{"formula": "ordered Si₀.₅Ge₀.₂₅Sn₀.₂₅", "sg": "P3m1, no. 156", "case": "In on the Si site (In_Si) (next to 1 Ge and 3 Sn), 5.56% In", "xc": "LDA", "electronic DOS in a window of about ±0.4 eV centered on the Fermi energy [states/eV per atom]": 0.114}
{"formula": "vacancy-ordered double perovskite Cs₂SnCl₆", "case": "Sc on the Sn site (Sc_Sn), 1 in 4", "xc": "GGA-PBE", "total magnetic moment per cell [μB]": 1, "maximum local spin moment [μB]": 0.107}
{"formula": "Cs₂S₃", "sg": "Cmc2₁, no. 36", "case": "As on the S site (As_S) (7-fold site), 8.33% As", "xc": "GGA-PBE", "remark": "doubtful", "calculated maximum gap around the Fermi energy [eV]": 0.522}
{"formula": "ordered Ge₀.₅Si₀.₅O₂", "sg": "C2, no. 5", "case": "F on the O site (F_O) (site 5 of 5), 1 in 24", "xc": "GGA-PBE", "lattice parameter a [Å]": 9.088, "unit-cell parameter b [Å]": 5.173, "lattice parameter c [Å]": 8.574, "average bond length at the dopant site (2 nearest neighbors) [Å]": 1.787, "volume change per atom [%]": 3.083}
{"formula": "CaZn2Sb2", "sg": "P-3m1", "xc": "GGA-PBE", "cell volume per atom [Å³ per atom]": 26, "experiment": "volume = 25.50 Å³/atom (diffraction)"}
{"formula": "ordered Ge₁.₅Si₁.₅N₄", "sg": "R3, no. 146", "case": "O on the N site (O_N) (next to 3 Si), 1 in 16", "xc": "rSCAN", "calculated maximum gap around the Fermi energy [eV]": 3.291, "calculated highest occupied to lowest unoccupied eigenvalue gap [eV]": 0.000}
{"formula": "hexagonal GaN", "case": "neutral N self-interstitial (Nᵢ), 36-atom cell, N-rich", "xc": "LDA", "remark": "doubtful: it includes the strain energy of another functional's geometry", "defect formation energy [eV]": 3.9}
{"formula": "InGaPAs(010) surface", "sg": "Cm, no. 8", "case": "8.1 Å film", "xc": "GGA-PBE", "ionization potential [eV]": 5.0}
{"formula": "zinc-blende InAs", "case": "neutral missing As atom (V_As), 32-atom cell", "xc": "r²SCAN+D4", "maximum local spin moment [μB]": 0.048}
{"formula": "CoNiCu₂Al₆", "sg": "P3m1, no. 156", "case": "Li on the Cu site (Li_Cu) (next to 8 Al and 3 Co), 1 in 6", "xc": "LDA", "remark": "doubtful: it includes the strain energy of another functional's geometry", "substitutional energy [eV]": 0.6}
{"formula": "TiNb₂Al₉", "sg": "C2/m, no. 12", "xc": "GGA-PBEsol", "lattice parameter a [Å]": 9.387, "unit-cell parameter b [Å]": 3.817, "lattice parameter c [Å]": 11.47, "ρ [g/cc]": 4.218, "average nearest-neighbour interatomic distance [Å]": 2.696, "β angle of the conventional unit cell [°]": 114.1}
{"formula": "hexagonal Na3Bi", "sg": "P63/mmc", "case": "(0001) surface, 4.8 Å film", "xc": "GGA-PBE", "remark": "doubtful: it includes the strain energy of another functional's geometry", "surface energy [J/m²]": 0.2}
{"formula": "InGaO₃", "sg": "R32, no. 155", "case": "Zn on the In site (Zn_In), 1 in 8", "xc": "GGA-PBEsol", "lattice parameter a [Å]": 5.260, "lattice parameter c [Å]": 13.88, "average bond length at the dopant site (6 nearest neighbors) [Å]": 2.137, "volume change per atom [%]": -1.137}
{"formula": "ordered KBr₀.₇₅Cl₀.₂₅", "sg": "Im3̄m, no. 229", "xc": "r²SCAN+D4", "ΔH_f [eV/atom]": -2.1}
{"formula": "AuPb₂Sn₂", "sg": "Aea2, no. 41", "xc": "PET-MAD-S 1.6 (machine-learned potential)", "cell volume per atom [Å³ per atom]": 28}
{"formula": "BaSe", "sg": "I4/mmm, no. 139", "case": "neutral missing Se atom (V_Se), under -0.75% of biaxial strain in the (001) plane, 32-atom cell", "xc": "GGA-PBEsol", "average outward breathing displacement of the defect's nearest neighbours [Å]": 0.062, "greatest distance moved by any host atom [Å]": 0.072}